Simulation summary

We ran rev-vdW-DF2 on rock-salt LiBr (Fm3̄m) (remark: without LO-TO splitting) and found that its top optical phonon is 168 cm-1. When LiBr (Fm-3m) is measured, the highest zone-centre phonon is 171 cm⁻¹ (film, 295 K, far-infrared transmission minimum).
We ran r2SCANh on zinc-blende CdS and found that its calculated band gap is 2.13 eV. In experiments on it, the band gap is 2.42 eV (sphalerite, 298 K).
We ran revPBE on zinc-blende ZnSe and found that its lattice constant a is 5.787 Å. In the lab, ZnSe (F-43m) shows a = 5.669 Å (300 K).
We ran r2SCANh on Ag₆Mo₁₀O₃₃ (P1̄) (remark: of the electrons alone, at long wavelengths) and found that its refractive index is 2.13 and its birefringence is 0.151.
When willemite-type Zn₂GeO₄ (r²SCAN-relaxed geometry) is calculated with an optimally tuned hybrid with spin-orbit coupling, the calculated least direct gap is 5.29 eV. Experiment gives Zn2GeO4 (R-3) a band gap of 4.9 eV (300 K).
When pyrite-type MnSe₂ is calculated with DFT (r2SCAN), the calculated least direct gap is 1.00 eV.
When chalcopyrite AgGaTe₂ is calculated with DFT (r2SCAN), the energy of formation is -0.34 eV/atom. Experimentally, AgGaTe2 (I-42d) has a formation enthalpy of -119.6 kJ/mol, or -0.3099 eV/atom (298 K, EMF).
We ran revPBE+D3 on antifluorite Li₂Te and found that its lattice constant a is 6.274 Å. Experiment gives Li2Te (Fm-3m) a = 6.5 Å (fluorite, X-ray diffraction).
When (NH₄)₆Sb₄(SO₄)₃F₁₂ (P3) is calculated with DFT (r2SCAN) (remark: of the electrons alone, at long wavelengths), the refractive index is 1.59 and the birefringence is 0.00998.
When Be (P63/mmc) is calculated with PBE+D3, the volume is 7.4 Å³/atom. As measured, Be (P63/mmc) has a volume of 8.11 Å³/atom (diffraction).
We ran r2SCAN+D4 on Y₂Fe₁₄B (P4₂/mnm) and found that its net moment is 1.94 μB/atom. Experimentally, it has a saturation moment per atom of 1.85 μB (tetragonal, 4.2 K).
We ran DFT (LDA) on LaPd2As2 (I4/mmm) and found that its energy of formation is -0.95 eV/atom.